Task: estimate the PBE result for GaAlBAs3 (space group P3m1, No. 156) (-0.8% biaxial strain in the (0001) plane).
Answer: volume 20.1 Å³ per atom

Q: What does SevenNet-0 (machine-learned potential) give for SiO2 (space group P6222) (+1.2% biaxial strain in the (10-10) plane)?
A: The volume is 14.2 Å³ per atom.
When unstrained SiO2 (P6222) is measured, the volume is 13.23 Å³/atom (diffraction).

Q: What does PBE give for Mg7ZnO8 (space group P2/m, No. 10) (-1.5% biaxial strain in the (010) plane)?
A: The volume is 9.4 Å³ per atom.

Task: estimate the r2SCAN result for YB6 (space group Pm-3m, No. 221).
Answer: volume 9.8 Å³ per atom

Task: estimate the PBEsol result for HfTi3Si2Ge2 (space group Pm, No. 6).
Answer: volume 15.6 Å³ per atom

Q: What does MACE-MPA-0 (machine-learned potential) give for PdAu4 (space group C2/m) (-1.5% biaxial strain in the (010) plane)?
A: The volume is 17.3 Å³ per atom.

Task: estimate the EAM (force field) result for β-CoAl (+1.5% uniaxial strain along [111]).
Answer: volume 11.0 Å³ per atom

Q: What does LDA give for h-BN (space group P63/mmc) (at 1.5 GPa)?
A: The volume is 8.4 Å³ per atom.
Measurements on BN (P63/mmc) at ambient pressure find a volume of 9.04 Å³/atom (diffraction).